Calculated properties

[DFT-PBEsol] orthorhombic ReMoS₂Te₂ [Imm2], -1.2% biaxial strain in the (001) plane: atomic volume = 21.1 Å³/atom
[DFT-PBEsol] Cd3S2Se [P3m1]: atomic volume = 25.9 Å³/atom
[MACE-MPA-0 (machine-learned potential)] orthorhombic Sn₂SiGeTe₈ [Pmmm] (remark: doubtful: it relaxed to a cell whose proportions differ from the given one's by over 8%): atomic volume = 33.1 Å³/atom
[rVV10] orthorhombic AgW [Cmmm], at 7.5 GPa: atomic volume = 16.5 Å³/atom
[PET-OMat-S (machine-learned potential)] cubic TiMnPr₂O₆ [Fm3̄m] (remark: not the ground state): atomic volume = 12.6 Å³/atom
[DFT-PBEsol] La2RuAlO6 [P4/mmm]: atomic volume = 11.4 Å³/atom
[r2SCAN+D4] rock-salt CsCl [Fm-3m]: atomic volume = 42.5 Å³/atom; vs expt.: volume 43.24 Å³/atom (diffraction)
[PET-OMat-S+D3(BJ) (machine-learned potential)] W3MoS4Se4 [Cm]: atomic volume = 18.7 Å³/atom
[rev-vdW-DF2] hexagonal BN, started as P63/mmc: atomic volume = 8.9 Å³/atom; vs expt.: volume 9.04 Å³/atom (diffraction)
[DFT-PBEsol] tetragonal LiKSe [P4/nmm]: atomic volume = 23.8 Å³/atom; vs expt.: volume 24.62 Å³/atom (diffraction)
[PET-MAD-S 1.6+D3(BJ) (machine-learned potential)] trigonal Al₄Te₂SeS [P3m1]: atomic volume = 27.0 Å³/atom
[MACE-MPA-0 (machine-learned potential)] tetragonal AlGa₂N₃ [I4̄m2]: atomic volume = 11.3 Å³/atom
[CHGNet 0.3.0 (machine-learned potential)] tetragonal Pd₂EuGe₂ [P4/nmm], at 12 GPa: atomic volume = 17.7 Å³/atom
[DFT (LDA)] orthorhombic GeSn₂C₂ [Imm2], at 1 GPa: atomic volume = 16.7 Å³/atom
[DFT-PBEsol] A15 V3Si [Pm-3n], +1% biaxial strain in the (001) plane: atomic volume = 12.7 Å³/atom; vs expt.: unstrained V3Si (Pm-3n): volume 13.24 Å³/atom (diffraction)
[DFT (LDA)] monoclinic AlInO₃ [Cm], -2% biaxial strain in the (001) plane: atomic volume = 10.5 Å³/atom